{"compound": "Ca2AuP", "space_group": "R3m", "method": "TASK", "CBM effective mass [m_0]": 0.51}
{"compound": "Rb2Ga2SiGe", "space_group": "P-6m2", "system": "(0001)-plane biaxial strain: +2%", "method": "LDA", "elastic strain energy [meV per atom]": 8.902, "avg. in-plane stress (+ = tension) [GPa]": 2.398}
{"compound": "MgHfRuAu", "space_group": "F-43m", "method": "rSCAN", "mean atomic volume [Å³ per atom]": 17.1}
{"compound": "MgZn2In2O6", "space_group": "R3m", "system": "(11-20)-plane biaxial strain: +2%", "method": "MACE-MPA-0 (machine-learned potential)", "elastic strain energy [meV per atom]": 5.508, "avg. in-plane stress (+ = tension) [GPa]": 3.336}
{"compound": "W3TaSi2C6", "space_group": "P3m1", "method": "PBEsol", "heat of formation [eV atom⁻¹]": 0.32}
{"compound": "Cs2TeCl2Br4", "space_group": "I4/mmm", "system": "lattice parameters set to Rb2TeCl2Br4 values", "method": "r²SCAN", "wavenumber of the lowest-lying optical phonon at the Brillouin zone centre (negative if imaginary) [cm⁻¹]": 26.54}
{"compound": "NaSrP", "space_group": "P-62m", "method": "PET-OMAD-S (machine-learned potential)", "remark": "without LO-TO splitting", "highest phonon wavenumber at q = 0 (without LO–TO splitting) [cm⁻¹]": 245}
{"compound": "CdI2-type NiO2", "system": "+4.5% [11-20]/[0001] shear strain", "method": "MACE-MPA-0+D3(BJ) (machine-learned potential)", "remark": "doubtful: it relaxed to a cell whose proportions differ from the given one's by over 8%; without LO-TO splitting", "highest phonon wavenumber at q = 0 (without LO–TO splitting) [cm⁻¹]": 602}
{"compound": "CaCo2Si2", "space_group": "I4/mmm", "system": "lattice parameters set to CaAg2Si2 values", "method": "LDA", "magnetization M [μB/atom]": 0.14}
{"compound": "Al2BP3", "space_group": "P3m1", "method": "HSE06", "theoretical E_gap [eV]": 1.81}
{"compound": "Mn3VSe8", "space_group": "P-3m1", "method": "rVV10", "ν_H": 0.294}
{"compound": "HfTaSi2C4", "space_group": "P3m1", "method": "PBEsol", "mean atomic volume [Å³ per atom]": 12.6}
{"compound": "CdHgZn2Te4", "space_group": "P-42m", "method": "DD-RSH-CAM", "theoretical E_gap [eV]": 1.47}
{"compound": "Ta2Au2In", "space_group": "I4/mmm", "system": "lattice parameters set to Ta2Rh2In values", "method": "HSE06", "density of electronic states g(E) within roughly 0.2 eV on either side of the Fermi level [states/eV per atom]": 0.514}
{"compound": "Y2ScAlO6", "space_group": "C2/m", "method": "LDA", "theoretical E_gap [eV]": 4.28}
{"compound": "MnFe2", "space_group": "Cmcm", "system": "(100)-plane biaxial strain: -1.2%", "method": "PET-OMat-S (machine-learned potential)", "elastic strain energy [meV per atom]": 4.547, "avg. in-plane stress (+ = tension) [GPa]": -6.218}
{"compound": "ZrMoSe3Te", "space_group": "P3m1", "system": "+3% shear strain between [1-100] and [0001]", "method": "rVV10", "wavenumber of the lowest-lying optical phonon at the Brillouin zone centre (negative if imaginary) [cm⁻¹]": 19.06}
{"compound": "ScAgSe2", "space_group": "P-42_1m", "method": "PBEsol", "remark": "doubtful", "average ε_∞": 12.73, "average κ_L at 300 K [W/m-K]": 1.806, "in-plane (⊥ c) lattice thermal conductivity at 300 K [W/m-K]": 1.827, "κ_L,c(300 K) [W/m-K]": 1.764, "mean phonon thermal conductivity κ_ph at 300 K, excluding phonon-isotope scattering [W/m-K]": 1.814, "static refractive index n(0) averaged over directions": 3.568}
{"compound": "rock-salt CdS", "space_group": "Fm-3m", "method": "PBEsol", "mean atomic volume [Å³ per atom]": 19.7, "measured": "CdS (F-43m): volume = 24.81 Å³/atom (diffraction)"}
{"compound": "HfZrV2Ge2", "space_group": "I4mm", "system": "on the lattice of HfZrNb2Ge2", "method": "mBEEF", "density of electronic states g(E) within roughly 0.2 eV on either side of the Fermi level [states/eV per atom]": 0.572}
{"compound": "Cu2CaGeTe4", "space_group": "I-42m", "system": "(100)-plane biaxial strain: -2.4%", "method": "r2SCAN+D3(BJ)-ATM+SOC", "mean atomic volume [Å³ per atom]": 29.4}
{"compound": "Rb2Li3I5", "space_group": "C2/m", "method": "PBEsol", "static dielectric constant κ": 8.5}
{"compound": "SmYO2Br2", "space_group": "Imma", "system": "+0.5% biaxial strain in the (001) plane", "method": "r2SCAN+D3(BJ)", "maximum site-projected spin moment [μB]": 4.864, "avg. in-plane stress (+ = tension) [GPa]": 0.660}
{"compound": "MgCoSb", "space_group": "F-43m", "method": "PBEsol+DMFT", "theoretical E_gap [eV]": 0.00}
{"compound": "TiIn3", "space_group": "I4/mmm", "method": "PBEsol", "density of electronic states g(E) within roughly 0.2 eV on either side of the Fermi level [states/eV per atom]": 0.516, "mean Fermi speed [10⁵ m/s]": 4.354}
{"compound": "Pb2Ge3", "space_group": "R-3m", "method": "HSE06", "density of electronic states g(E) within roughly 0.2 eV on either side of the Fermi level [states/eV per atom]": 0.249}
{"compound": "InSb3N2As2", "space_group": "P3m1", "method": "r²SCAN", "remark": "doubtful", "c-axis length [Å]": 18.88}
{"compound": "Ti", "space_group": "P6/mmm", "system": "+2.4% uniaxial strain along [1-100]", "method": "rSCAN", "mean Fermi speed [10⁵ m/s]": 2.079}
{"compound": "Ti3Os", "space_group": "Immm", "method": "HSEsol", "mean atomic volume [Å³ per atom]": 15.3}
{"compound": "Rb3K3TeS2Se3", "space_group": "R3", "method": "PBEsol", "mean atomic volume [Å³ per atom]": 35.6}
{"compound": "CuIr3", "space_group": "Cmmm", "method": "PBEsol+SOC", "density of electronic states g(E) within roughly 0.4 eV on either side of the Fermi level [states/eV per atom]": 1.246}
{"compound": "BaCaAs2", "space_group": "P-6m2", "system": "+2% uniaxial strain along [1-100], other dimensions held", "method": "HSE06", "mean nearest-neighbour distance [Å]": 2.872, "minimum first-shell distance around As [Å]": 2.529, "longest center-to-vertex distance in the As coordination polyhedron [Å]": 2.529}